{"compound": "TiCu", "space_group": "P63/mmc", "method": "DFT-PBEsol", "volume [Å³ per atom]": 15.6, "measured": "TiCu (P4/mmm): volume = 14.08 Å³/atom (diffraction)"}
{"compound": "tetragonal BaCaTi2O6", "space_group": "P4mm", "method": "DFT (r2SCAN)", "remark": "doubtful: it relaxed to a cell whose proportions differ from the given one's by over 8%", "volume [Å³ per atom]": 12.2}
{"compound": "monoclinic Te2As2S", "space_group": "C2/m", "system": "-1.2% (100) biaxial strain", "method": "PBE+D3(BJ)", "lattice constant a [Å]": 13.42, "lattice constant b [Å]": 3.820, "lattice constant c [Å]": 9.517, "density [g/cm³]": 5.989, "mean distance to the nearest neighbour [Å]": 2.618, "shortest distance from Te to its first shell of neighbours [Å]": 2.711}
{"compound": "TaNbP2", "space_group": "Imm2", "method": "DFT-PBEsol", "remark": "without LO-TO splitting", "top optical phonon [cm⁻¹]": 400}
{"compound": "Cd2Sn6SSe5Te2", "space_group": "Pm", "system": "on the lattice of Sn6Ge2SSe5Te2", "method": "PW91", "hole mass (harmonic mean over directions) [m_e]": 0.522}
{"compound": "trigonal Ge3Si", "space_group": "P3m1", "method": "revTPSS", "calculated smallest direct gap [eV]": 0.305}
{"compound": "hexagonal diamond elemental silicon", "space_group": "P63/mmc", "system": "uniaxially strained by +0.8% along [0001]", "method": "DFT-PBEsol", "hole mass (harmonic mean over directions) [m_e]": 0.262, "energy relative to the unstrained cell [meV/atom]": 0.784, "uniaxial stress, positive in tension [GPa]": 1.574, "measured": "unstrained Si (phase not stated): hole mass = 0.16 m_e (lowest hole mass)"}
{"compound": "CdZnW2O8", "space_group": "P2", "method": "DFT-PBEsol", "remark": "without LO-TO splitting", "top optical phonon [cm⁻¹]": 876}
{"compound": "hexagonal Cr6GaBi", "space_group": "P-6m2", "method": "SevenNet-0 (machine-learned potential)", "remark": "without LO-TO splitting", "top optical phonon [cm⁻¹]": 277}
{"compound": "tetragonal BaAl2HfO6", "space_group": "P4/mmm", "method": "SevenNet-l3i5 (machine-learned potential)", "bulk modulus [GPa]": 186}
{"compound": "B-Nb2O5", "space_group": "C2/c", "method": "MACE-MPA-0 (machine-learned potential)", "remark": "doubtful: it includes the strain energy of another functional's geometry", "energy of formation [eV per atom]": -2.70, "measured": "Nb2O5 (phase not stated): formation enthalpy = -1898.7 kJ/mol"}
{"compound": "hexagonal zinc monosulfide", "space_group": "P63mc", "system": "[1-100], [0001] shear strain component = +3.38%", "method": "DFT-PBE", "mean electron mass [electron masses]": 0.17, "measured": "unstrained ZnS (phase not stated): electron mass = 0.28 m_e (at Γ)"}
{"compound": "vacancy-ordered double perovskite rubidium hexachlorotellurate(IV)", "space_group": "Fm-3m", "method": "GLLB-SC", "hole mass (harmonic mean over directions) [m_e]": 2.653}
{"compound": "rock-salt strontium monoxide", "system": "uniaxially strained by +1% along [001]", "method": "rigid-ion Morse (force field)", "volume [Å³ per atom]": 17.1, "measured": "unstrained SrO (Fm-3m): volume = 17.19 Å³/atom (298 K, diffraction)"}
{"compound": "Hf2ZrS3Se3", "system": "free-standing 2D crystal, +2% uniaxial strain along the shortest lattice vector, other dimensions fixed", "method": "DFT-PBEsol", "hole mass (harmonic mean over directions) [m_e]": 0.199, "energy relative to the unstrained cell [meV/atom]": 3.475, "uniaxial stress, positive in tension [N/m]": 1.466}
{"compound": "HfW5CN5", "space_group": "P3m1", "method": "DFT-PBE", "volume [Å³ per atom]": 10.6}